Calculations on ordered GeS<sub>0.25</sub>Se<sub>0.625</sub>Te<sub>0.125</sub> (Pm, #6) (-2% uniaxial strain parallel to [100]) with rev-vdW-DF2 yield an effective mass of electrons of 0.29 m_0. Calculations on NiAl<sub>2</sub> (Immm, #71) (under biaxial strain of -2.4% in the (001) plane, other dimensions fixed) with PBE yield a mean distance to the closest neighbouring atom of 2.524 Å, a shortest bond length from Ni to its first coordination sphere of 2.533 Å and a distance from Ni to its farthest first-shell neighbor of 2.739 Å. Calculations on bismuth sulfide (R-3m, #166) (+1.5% biaxial strain parallel to (0001)) with GW (G₀W₀@PBE) yield a computed smallest valence-to-conduction band gap at the same k-point of 0.996 eV. Experimentally, Bi2S3 (Pnma) has a smallest direct gap of 1.7 eV (electrodeposited film). Calculations on Al2O3 (P-4m2) with PBEsol yield a volume of 10.2 Å3/atom. In the lab, Al2O3 (R-3c) shows a volume of 8.49 Å³/atom (298 K, diffraction). Calculations on Eu<sub>2</sub>Cu<sub>6</sub>P<sub>5</sub> (I4/mmm, #139) with PBE+U yield a largest single-site spin moment (m<sub>max</sub>) of 6.690 μB. Calculations on TiNbO4 (Cmmm) with PBEsol (remark: doubtful: it includes the strain energy of another functional's geometry) yield a formation energy of -2.90 eV per atom. Calculations on triiron aluminide (Pm-3m, #221) (at 12 GPa) with PBE yield a volume of 11.4 Å3/atom. Calculations on Mg4SSe2Te (Amm2) with PET-OMAD-S (machine-learned potential) (remark: without LO-TO splitting) yield a highest Γ-point phonon frequency of 310 cm⁻¹. Calculations on ordered W<sub>0.75</sub>Mo<sub>0.25</sub>S<sub>0.5</sub>Se<sub>1.5</sub> (Pm, #6) (+4.5% [010] uniaxial strain, lateral dimensions fixed) with PBE+D3(BJ) yield a computed smallest valence-to-conduction band gap at the same k-point of 1.167 eV. With LDA, we obtain for zinc-blende cadmium oxide a bulk modulus B of 114 GPa. In experiments on CdO (Fm-3m), the bulk modulus is 147 GPa (powder, high-pressure X-ray diffraction). Calculations on tin dioxide (I-42d, #122) with rVV10 (remark: doubtful: it relaxed to a cell whose proportions differ from the given one's by over 8%) yield a volume of 21.1 Å3/atom. As measured, SnO2 (P42/mnm) has a volume of 11.92 Å³/atom (diffraction). With RPBE, we obtain for WC-type VN (P-6m2) (remark: doubtful: it includes the strain energy of another functional's geometry) an E − E(P63/mmc) of -68.84 meV per atom. Calculations on PtAuIn<sub>4</sub> (R-3m, #166) with PBE yield a density of states within about 0.2 eV of the Fermi energy of 0.344 states/eV per atom. Calculations on ordered PbGe<sub>0.5</sub>Si<sub>0.5</sub>O<sub>4</sub> (P-4m2, #115) with PET-OMat-S (machine-learned potential) (remark: without LO-TO splitting) yield a highest Γ-point phonon frequency of 983 cm⁻¹. With vdW-DF-cx, we obtain for TaTiB2 (R-3m) a computed electronic band gap of 0.00 eV. Calculations on La<sub>2</sub>MoSbSe<sub>2</sub> (P-4m2, #115) with PBE yield a cell length a of 4.064 Å, a c lattice constant of 9.664 Å, a theoretical density of 6.797 g/cc, a mean distance to the closest neighbouring atom of 2.955 Å, a shortest bond length from Sb to its first coordination sphere of 2.874 Å and a distance from Sb to its farthest first-shell neighbor of 2.874 Å.